Computed values

When a (0001) slab of Hf2Sn2N (P-3m1, No. 164) is calculated with r²SCAN, the E_vac − EF is 4.94 eV. We ran r²SCAN on pyrochlore silver antimonate and found that its volume is 13.6 A^3/atom. In the lab, it shows a volume of 13.44 Å³/atom (298 K, diffraction). We ran our DFT code (PBEsol) on GaN: the GaN(10−10) surface with 1 Mg and 1 O added, structure 3e9b0d and found that its E − E_start is -1.24 eV. We ran r²SCAN on LaPtAl2 (Cmcm, No. 63) and found that its volume is 21.4 A^3/atom. We ran r²SCAN on Os3IrB4 (P-6m2) and found that its E_form is -0.25 eV/atom. When the (10-11) surface of LiZr2Te3 (P63/mmc) is calculated with r²SCAN+rVV10 (remark: perhaps lowered by a distortion), the surface energy per unit area is 0.66 J/m2. When titanium monoboride (Pnma, No. 62) is calculated with r²SCAN, the E_form is -0.89 eV/atom. Experiment gives it a formation enthalpy of -160.25 kJ/mol (298 K). When Si–30% Ge alloy with aluminum doping of 10^18.65 cm⁻³, grown at 900 °C under a hydrogen partial pressure of 10^−1.5 bar and post-annealed at 725 °C is calculated with VASP (PBEsol with hybrid band edges), the log10 of the p-type carrier density in 1/cm³ is 18.65, the log₁₀ of the concentration of compensating charges in cm⁻³ is 12.13, the log10 dopant solubility [cm^-3] is 19.48 and the supersaturation (μ − μ_sat) is -0.317 eV. We ran VASP (PBEsol with hybrid band edges) on Si, doped with 10^19.45 cm⁻³ In, grown at 900 °C and found that its log10 of the p-type carrier density in 1/cm³ is 18.82, its log₁₀ of the concentration of compensating charges in cm⁻³ is 13.45 and its log10 dopant solubility [cm^-3] is 16.25. When a (210) slab of RaPdAs (P2_13, No. 198) is calculated with r²SCAN, the surface energy per unit area is 0.60 J/m2. We ran r²SCAN on K2Mg2Be3F12 (P2_13, No. 198) and found that its net magnetic moment μ is 0.00 μB per atom. When H3CO–Si(NH)(O)–S–Si–H dimers at −1% strain is calculated with Quantum ESPRESSO (PBE, equivalent core), the oxygen 1s binding-energy shift ΔEB is 0.86 eV and the Si 2p core-level shift of the left atom is 3.07 eV. We ran r²SCAN+rVV10 on a (0001) slab of CaPbGe2Cl14 (P-31c, No. 163) and found that its depth of the valence band maximum below the vacuum level in semilocal DFT is 8.40 eV and its depth of the conduction band minimum below the vacuum level in semilocal DFT is 6.22 eV. We ran r²SCAN on the (10-10) surface of La3Ni2IrAl3 (P-62m) (no spin) and found that its surface energy per unit area is 1.16 J/m2. When Lu4Pd3 (I4/mmm) is calculated with r²SCAN, the net magnetic moment μ is 0.00 μB per atom. We ran r²SCAN+rVV10 on a (10-11) slab of Ba2CdB6O12 (R-3, No. 148) and found that its surface energy per unit area is 0.72 J/m2. When Hf8Ni9Sn8 (P-4m2, No. 115) is calculated with r²SCAN, the E_form is -0.63 eV/atom. When ThCr2Si2-type PrCo2P2 is calculated with r²SCAN (remark: 4f moments left out), the net magnetic moment μ is 0.34 μB per atom. We ran r²SCAN+rVV10, against HSE06's band edges on interstitial H in cubic K3Sb (Fm-3m) and found that its energy separation between the deepest defect level and the nearest band edge is 0.46 eV, its donor ionisation energy (EC − ED) is 0.46 eV and its acceptor level of interstitial hydrogen above the valence-band maximum is 1.00 eV. We ran PET-MAD, on a structure that it relaxed and DFT didn't on a (001) slab of Ta2N3 (P-4m2, No. 115) and found that its MLIP adsorption energy E_ads of H at the MLIP-relaxed geometry is -0.72 eV. When the cadmium impurity in a 700-nanometer Ga21In15N36 film doped to a level of 1 × 10¹⁷ per cubic centimeter is calculated with VASP (PBE), the transition level referenced to the VBM is 0.1519 eV, the common logarithm of the Shockley–Read–Hall recombination lifetime is -3.59 s and the η is 19.5 %. We ran r²SCAN+rVV10 on barium diuranate (I4/mmm, No. 139) and found that its E_form is -3.27 eV/atom. Experimentally, BaU2O7 (I41/amd) has a formation enthalpy of -3237.2 kJ/mol (298.15 K, solution calorimetry). When the (0001) surface of HgCd2Br6 (R-3m) is calculated with r²SCAN+rVV10, the E_vac − E_VBM is 7.21 eV. When NV in diamond (charge state −1, cap: Ge, strain: (−1.5, +0.1, 0)%) is calculated with our DFT code (PBE, 216 sites), the zero-field splitting parameter D is 2233 MHz and the isotropic hyperfine coupling of ¹³C at C1 is 132 MHz.